Calculated properties

ordered Sn0.75Ge0.25Te2 (space group P2/m, No. 10) was studied in DFT (LDA), where its ΔE_f equals -0.09 eV per atom. WMoCSi (space group P3m1, No. 156) was studied in DFT-PBEsol, where its lattice parameter along the a axis equals 2.963 Å, its c lattice constant equals 6.508 Å, its ρ equals 10.73 g/cm^3 and its average nearest-neighbour interatomic distance equals 2.279 Å. Cd2HgF6 (space group P-3m1, No. 164) was studied in SevenNet-l3i5 (machine-learned potential), where its lowest zone-center optical phonon frequency (negative if imaginary) equals 56.12 cm⁻¹. AgCu2N (space group P4/mmm) was studied in DFT-PBEsol, where its theoretical bandgap energy equals 0.00 eV. Within DFT (LDA), rock-salt NbC (space group Fm-3m) (+2.25% biaxial strain in the (001) plane) is found to have a cell volume per atom of 11.5 Å³ per atom. Measurements on unstrained NbC (Fm-3m) find a volume of 11.16 Å³/atom (diffraction). NbSi2 (space group Cmcm) was studied in DFT-PBEsol, where its density of states N(E) averaged over approximately E_F ± 0.2 eV equals 0.424 states/eV per atom. WMoS2Se2 (space group Pm, No. 6) (biaxial ε_∥ = +1%, (001) plane) was studied in PET-OMAD-S+D3(BJ) (machine-learned potential), where its cell volume per atom equals 17.9 Å³ per atom. Within r2SCAN+D4, BaCd2Sb2 (space group P-3m1, No. 164) is found to have a theoretical bandgap energy of 0.26 eV. WGeNi (space group I4mm, No. 107) was studied in SevenNet-l3i5 (machine-learned potential), where its cell volume per atom equals 14.7 Å³ per atom. Within HSEsol, a 2D sheet of Hf2ZrS6 (under an in-plane biaxial strain of -0.75%) is found to have an electron affinity (EA) of 5.10 eV. 19H-SiC (space group P3m1) (+2.4% biaxial strain in the (0001) plane, other dimensions held) was studied in DFT-PBE, where its theoretical bandgap energy equals 1.87 eV. In the lab, unstrained SiC (4H, P63mc) shows a band gap of 3.23 eV (indirect). Within SevenNet-l3i5+D3(BJ) (machine-learned potential), SrPbTi2O6 (space group P4mm, No. 99) (remark: doubtful: the cell is unstable against strain in DFT) is found to have a modulus of rigidity (Hill average) of 50.23 GPa, a Young's modulus (Voigt–Reuss–Hill average) of 132.6 GPa, a c11 of 286.0 GPa, a c12 of 96.69 GPa, a c13 of 79.46 GPa and a c33 of 123.5 GPa. LiIr (space group P-6m2) was studied in DFT-PBEsol (remark: doubtful), where its ⟨v_F⟩ equals 3.916 10⁵ m/s. Mg3Zr2O7 (space group I4/mmm, No. 139) was studied in MACE-MPA-0 (machine-learned potential), where its cell volume per atom equals 13.6 Å³ per atom. BiSbS3 (space group R3m) was studied in PBE+D3(BJ), where its cell volume per atom equals 24.5 Å³ per atom. Within EAM (force field), B2 CoTi (space group Pm-3m, No. 221) is found to have a cell volume per atom of 14.2 Å³ per atom. ordered In0.5Sc0.5N (space group P3m1, No. 156) was studied in DFT-PBE, where its bulk modulus equals 130 GPa. Within MACE-MPA-0 (machine-learned potential), Sr2TiNbO6 (space group P4/mmm, No. 123) (under uniaxial strain of +0.8% in the [001] direction) is found to have a cell volume per atom of 13.0 Å³ per atom. Within MACE-MPA-0 (machine-learned potential), CoCu3Al3 (space group Imm2) is found to have a modulus of rigidity (Hill average) of 43.58 GPa, a Young's modulus (Voigt–Reuss–Hill average) of 116.7 GPa, a ν_H of 0.339, an isotropic aggregate V_P of 5.395 km s⁻¹, a transverse sound velocity v_t of the polycrystalline aggregate of 2.666 km s⁻¹ and a Debye temperature from elastic constants of 381.0 K. VCoNiSi6 (space group I4mm, No. 107) (biaxial ε_∥ = +1%, (001) plane) was studied in DFT-PBE, where its theoretical bandgap energy equals 0.00 eV. Within DFT-PBEsol, bcc elemental chromium is found to have a bulk modulus of 284 GPa. In experiments on it, the bulk modulus is 160 GPa (bcc). Within PW91, RbNiCl3 (space group P63/mmc) (-2.25% biaxial strain in the (0001) plane) is found to have a largest on-site spin moment of 1.480 Bohr magnetons. Experiment gives unstrained RbNiCl3 (P63/mmc) an ordered moment of 1.6 μB (for Ni, extrapolated to 0 K). Within PW91, RuNbO4 (space group Cmmm) is found to have a density of states N(E) averaged over approximately E_F ± 0.2 eV of 0.606 states/eV per atom, a degree of spin polarisation around E_F of -45.77 % and a largest on-site spin moment of 0.770 Bohr magnetons. Within DFT-r2SCAN, TiMoSi2 (space group Pmm2) (-0.75% biaxial strain in the (001) plane) is found to have a theoretical bandgap energy of 0.00 eV. Within PBE0@PBE, In4Ga3AlN8 (space group Pm, No. 6) (+1.5% shear deformation between [001] and [010]) is found to have a theoretical direct gap E_g,dir of 2.038 eV. Within DFT (LDA), TiTaSi4 (space group P21/m) (-0.5% biaxial strain in the (001) plane) is found to have a lattice parameter along the a axis of 6.957 Å, a lattice parameter b of 3.539 Å, a c lattice constant of 7.045 Å, a ρ of 6.746 g/cm^3, an average nearest-neighbour interatomic distance of 2.482 Å and a shortest center-to-vertex distance in the Ta coordination polyhedron of 2.596 Å. Within MACE-MPA-0 (machine-learned potential), ScGaB2N4 (space group Amm2) is found to have a cell volume per atom of 9.1 Å³ per atom. Within DFT-PBE, a 2D sheet of nickelous oxide is found to have a vacuum work function of 4.78 eV. HfPtSe4 (space group P2/m, No. 10) was studied in DFT-PBEsol (remark: doubtful: the gap is so narrow that the bands may be crossed or inverted), where its theoretical direct gap E_g,dir equals 0.525 eV. Within SevenNet-0 (machine-learned potential), Sn2SiGeO8 (space group Cmmm, No. 65) (P = 4 GPa) is found to have a cell volume per atom of 10.5 Å³ per atom. InGa2AlO6 (space group R3) was studied in revPBE+D3(BJ) (remark: doubtful: it includes the strain energy of another functional's geometry), where its ΔE_f equals -2.03 eV per atom. SnZnO2 (space group Pm, No. 6) (P = 0.5 GPa) was studied in rev-vdW-DF2, where its longest O bond length in the first coordination shell equals 2.137 Å and its volume strain ε_V equals -2.968 %.